Calculated properties

CsRbWF6 (P3m1) by HSE06 (remark: without LO-TO splitting) => highest zone-center phonon 607 cm-1
Hf2Ti2CN3 (P4mm) by PBEsol (remark: without LO-TO splitting) => highest zone-center phonon 665 cm-1
Ag2HgGeS2Te2 (C2) by r2SCAN (remark: without LO-TO splitting) => highest zone-center phonon 356 cm-1
La2CN2O2 (P-3m1) by r2SCAN (remark: without LO-TO splitting) => highest zone-center phonon 2096 cm-1
Mn2FeMoO6 (R3) by PBEsol (remark: doubtful; without LO-TO splitting) => highest zone-center phonon 557 cm-1
Ga3P2As (I-4m2), (001) plane strained biaxially by -1% by PBEsol (remark: without LO-TO splitting) => highest zone-center phonon 369 cm-1
SrPdF6 (Fm-3m), (001) plane strained biaxially by +2% by PET-MAD-S 1.6 (machine-learned potential) (remark: without LO-TO splitting) => highest zone-center phonon 598 cm-1
LiAgGa2Se3Te (P1) by PET-MAD-S 1.6 (machine-learned potential) (remark: without LO-TO splitting) => highest zone-center phonon 335 cm-1
Ga6AlP3Sb4 (R3m) by PBEsol (remark: without LO-TO splitting) => highest zone-center phonon 352 cm-1
CsRbOsO2F4 (Cm) by PBEsol (remark: without LO-TO splitting) => highest zone-center phonon 930 cm-1
SrPbCdO2Cl2 (Cm) by PBEsol (remark: without LO-TO splitting) => highest zone-center phonon 533 cm-1
ordered Ga0.5Al0.5P (R-3m), (0001) plane strained biaxially by +2% by PET-OMAD-S (machine-learned potential) (remark: without LO-TO splitting) => highest zone-center phonon 441 cm-1
ordered TaSi0.5Ge0.5 (Cmmm) by PET-OMat-S (machine-learned potential) (remark: without LO-TO splitting) => highest zone-center phonon 381 cm-1
ordered MgSi1.5Ge0.5O5 (P-1) by PBEsol (remark: without LO-TO splitting) => highest zone-center phonon 1016 cm-1
ordered Ba2Zn0.5Cd0.5 (Cmmm), (001) plane strained biaxially by -1.5% by PET-OMat-S (machine-learned potential) (remark: without LO-TO splitting) => highest zone-center phonon 92 cm-1
ordered SnS0.25Se0.25Te0.5 (R-3m), under 6 GPa pressure by PET-OMat-S (machine-learned potential) (remark: without LO-TO splitting) => highest zone-center phonon 201 cm-1
Ca5NbO6 (C2/m), uniaxially strained by +2.4% along [100], zero transverse strain by r2SCAN (remark: without LO-TO splitting) => highest zone-center phonon 425 cm-1
In2GaSb2As (P3m1) by PET-OMAD-S (machine-learned potential) (remark: without LO-TO splitting) => highest zone-center phonon 233 cm-1
ZnTe (F-43m) by LDA (remark: without LO-TO splitting) => highest zone-center phonon 190 cm-1 [experiment: highest zone-centre phonon = 177 cm⁻¹ (zinc blende, single crystal, 300 K, off-resonance Raman)]
Sc2ZrAlC (P4/mmm) by PBEsol (remark: without LO-TO splitting) => highest zone-center phonon 575 cm-1
Cu4S3O (I-42m), under 5 GPa pressure by PET-MAD-S 1.6 (machine-learned potential) (remark: without LO-TO splitting) => highest zone-center phonon 434 cm-1
Zr2NbCo2 (Immm), +3.6% biaxial strain in the (001) plane, other dimensions held by MACE-MPA-0 (machine-learned potential) (remark: without LO-TO splitting) => highest zone-center phonon 193 cm-1
AlNbO4 (F-43m), at 8 GPa by PBEsol (remark: without LO-TO splitting) => highest zone-center phonon 1139 cm-1
MnFe2Al (Fm-3m), same cell size and shape as MnFe2Ga by HSE06 (remark: doubtful; without LO-TO splitting) => highest zone-center phonon 275 cm-1